MgCdZn2Se2S2 [C2], -2.25% biaxial strain in the (001) plane by DFT-r2SCAN => computed bandgap 2.26 eV
CaIn2TiO6 [R3] by GW (G0W0 from HSE06) => computed bandgap 4.76 eV
In5PAs2Sb2 [Imm2] by DFT-HSE06 => computed bandgap 0.28 eV
KAlGeO4 [I-4], in the KAlSiO4 lattice by RS-DDH => computed bandgap 8.32 eV
AuAg4 [Immm] by AM05 => computed bandgap 0.00 eV
Mg2Zn3S4Te [R3m], -0.75% biaxial strain in the (0001) plane by DFT-PBEsol (remark: doubtful: the gap is so narrow that the bands may be crossed or inverted) => computed bandgap 0.07 eV
cubic rubidium hexafluorosilicate by DFT-HSE06 => computed bandgap 9.35 eV
Hg2Cd3S4Se [R3m], (0001) in-plane biaxial strain of +1% by DFT-r2SCAN => computed bandgap 0.28 eV
TiNbO4 [I-4m2], uniaxial ε_[001] = +2%, ε_⊥ = 0 by DFT-r2SCAN => computed bandgap 0.00 eV
Cs3In2I5 [C2/m] by GW (G0W0 from PBEsol) => computed bandgap 3.36 eV
MoHgInF6 [P312] by GW (G0W0 from r²SCAN) (remark: doubtful) => computed bandgap 2.97 eV
Mg2TiRh4In [P4/mmm] by DFT-HSE06 => computed bandgap 0.00 eV
HfPtS4 [P-3m1], (0001) in-plane biaxial strain of +2%, no out-of-plane cell relaxation by DFT-PBEsol => computed bandgap 0.79 eV
SnGe [R-3m], +2% biaxial strain in the (0001) plane by DFT-HSE06 => computed bandgap 0.00 eV
Ba4ZnCd [Cmmm], -4.5% biaxial strain in the (001) plane, other dimensions held by DFT-PBEsol => computed bandgap 0.00 eV
K2TeO4 [I-42m] by DFT-HSE06 => computed bandgap 4.88 eV
AlN [F-43m], +1.5% uniaxial strain along [001] by DFT-HSE06 => computed bandgap 4.51 eV; vs experiment: unstrained AlN (zinc blende, F-43m): band gap 5.34 eV (indirect)
Sc2PSe [P4/mmm] by HSEsol => computed bandgap 0.00 eV
Mg3BeN2O [P4/mmm] by AM05 => computed bandgap 1.22 eV
InAlO2 [Pna21] by M06-SX => computed bandgap 2.23 eV
Ta2O5 (tantalum pentoxide) [Cmmm], shear strain of +1.5% between the [001] and [100] directions by rMGGAC => computed bandgap 2.79 eV; vs experiment: unstrained Ta2O5 (Amm2): band gap 4.0 eV (powder, diffuse reflectance)
MnFe2Rh [I4/mmm] by vdW-DF-cx+SOC => computed bandgap 0.00 eV
MgV2O6 (magnesium metavanadate) [C2/m] by DD-PBE0+SOC => computed bandgap 4.97 eV
Rb2NiF6 (rubidium hexafluoronickelate(IV)) [Fm-3m] by LDA+SOC => computed bandgap 1.64 eV
hexagonal diamond tin, (0001) in-plane biaxial strain of -0.5% by DFT-HSE06 => computed bandgap 0.00 eV; vs experiment: unstrained Sn (α): band gap 0.0 eV (0 K, direct)
Sr2BiSbO6 [R-3], under an applied pressure of 2 GPa by HISS => computed bandgap 3.94 eV
Cs2ScBiTe4 [P2/m] by DD-r²SCANH => computed bandgap 2.33 eV
In6N2AsPSb2 [Cm] by DFT-HSE06 => computed bandgap 0.00 eV
4H-zinc sulfide [P6_3mc], [11-20] axis strained uniaxially by -1% by DFT-HSE06 => computed bandgap 3.41 eV; vs experiment: unstrained ZnS (4H, P63mc): band gap 3.85 eV
SnSiO4 [I-4], under an applied pressure of 2.5 GPa by optB88-vdW => computed bandgap 2.94 eV
ZnCd3S2Se2 [Cm] by DFT-HSE06 => computed bandgap 1.92 eV
InAl3P3As [P3m1], in the GaAl3P3As lattice by DFT-PBEsol => computed bandgap 1.23 eV